{"formula": "cubic perovskite calcium tin oxide", "sg": "Pm-3m", "case": "at 2.5 GPa", "xc": "DFT (PBE)", "atomic volume [Å³/atom]": 13.4, "observed": "CaSnO3 (Pm-3m) at ambient pressure: volume = 10.97 Å³/atom (diffraction)"}
{"formula": "Ga3AlP3As", "sg": "Amm2", "case": "+2.4% strain applied along the [100] axis", "xc": "DFT (PBE)", "atomic volume [Å³/atom]": 21.8}
{"formula": "VTaO4", "sg": "Cmmm", "case": "at 15 GPa", "xc": "MACE-MPA-0 (machine-learned potential)", "atomic volume [Å³/atom]": 10.8}
{"formula": "SrSnO3 (strontium stannate)", "sg": "P4/mbm", "case": "biaxial ε∥ = +1.6%, (001) plane", "xc": "DFT (PBE)", "atomic volume [Å³/atom]": 14.1, "observed": "unstrained SrSnO3 (Pnma): volume = 13.13 Å³/atom (diffraction)"}
{"formula": "Ge2SbPTe5", "sg": "P3m1", "xc": "rev-vdW-DF2", "atomic volume [Å³/atom]": 28.1}
{"formula": "BaSrHf2O6", "sg": "P4/mmm", "xc": "DFT-LDA", "atomic volume [Å³/atom]": 13.7}
{"formula": "Fe3Co3PtNi5", "sg": "Pm", "case": "-1.2% strain applied along the [001] axis", "xc": "DFT (PBEsol)", "atomic volume [Å³/atom]": 11.0}
{"formula": "cubic CaTiO3", "sg": "Pm-3m", "xc": "DFT (PBEsol)", "atomic volume [Å³/atom]": 11.3, "observed": "CaTiO3 (Pnma): volume = 11.17 Å³/atom (diffraction)"}
{"formula": "CsLuC2O6", "sg": "C2/c", "xc": "MS2", "atomic volume [Å³/atom]": 15.1}
{"formula": "Be (beryllium)", "sg": "P63/mmc", "xc": "DFT-LDA", "atomic volume [Å³/atom]": 7.6, "observed": "volume = 8.11 Å³/atom (diffraction)"}
{"formula": "HfZrTi2Si8", "sg": "Cm", "case": "biaxial ε∥ = -0.5%, (001) plane", "xc": "DFT (PBE)", "atomic volume [Å³/atom]": 15.4}
{"formula": "Zn2SnGeO6", "sg": "R3", "case": "biaxial ε∥ = +0.8%, (0001) plane", "xc": "MACE-MPA-0 (machine-learned potential)", "atomic volume [Å³/atom]": 10.9}